First-principles data

At the r2SCAN+rVV10 level, BAs [No. 194] shows a volume of 12.4 Å³ per atom. Measurements on BAs (F-43m) find a volume of 13.63 Å³/atom (diffraction).